DFT results

When C6H4ClNO2 [P1] (at 6 GPa) is calculated with DD-r2SCANH, the calculated smallest direct gap is 5.168 eV.

When GaBN2 [P-4m2] (-1% strain applied along the [110] axis) is calculated with HSE06, the calculated band gap is 4.30 eV.

We ran LDA on Cu3Ir4 [I4/mmm] and found that its density of states within about 0.2 eV of the Fermi level is 0.853 states/eV per atom.

We ran LDA on LiCuHgSiS4 [I-4] and found that its bulk modulus is 72 GPa.

We ran SevenNet-l3i5 (machine-learned potential) on Zr2NiGeSi [C2/m] (+2.4% biaxial strain in the (001) plane) and found that its energy relative to the unstrained cell is 13.54 meV/atom and its mean in-plane stress, positive in tension is 5.244 GPa.

When ScNi2 [Fd-3m] (-1% uniaxial strain along [001]) is calculated with HSE06, the calculated band gap is 0.00 eV.

We ran DD-r2SCANH on N3Cl [Cmc21] (at 4 GPa) and found that its calculated smallest direct gap is 4.830 eV.

We ran MACE-MPA-0 (machine-learned potential) on RbScHf2O6 [P4/mmm] and found that its shear modulus (Hill average) is 71.47 GPa, its Young's modulus (Hill average) is 181.6 GPa, its elastic constant C11 is 281.9 GPa, its elastic constant C12 is 62.01 GPa, its elastic constant C13 is 46.80 GPa and its elastic constant C33 is 313.2 GPa.

When Au3Cd [I4/mmm] (+2% uniaxial strain along [110]) is calculated with PBEsol, the volume is 17.6 Å³/atom. Experimentally, unstrained Au3Cd (P4/mmm) has a volume of 17.46 Å³/atom (diffraction).

When CoNi2Zn [P4/mmm] is calculated with WC, the formation energy is -0.10 eV/atom.

When Sn2PtS3Se3 [P3m1] is calculated with CHGNet 0.3.0+D3(BJ) (machine-learned potential) (remark: doubtful: it relaxed to a cell whose proportions differ from the given one's by over 8%), the volume is 21.5 Å³/atom.

We ran WC on SrCd2N2 [P-3m1] and found that its calculated band gap is 0.00 eV.